DFT results

According to MACE-MPA-0 (machine-learned potential), half-Heusler ScNiSb (space group F-43m) has an atomic volume of 19.0 Å3/atom.
According to DFT (PBEsol), the europium hydride EuH<sub>2</sub> (space group #136) has an atomic volume of 16.1 Å3/atom. Measurements on EuH2 (Pnma) find a volume of 14.20 Å³/atom (diffraction).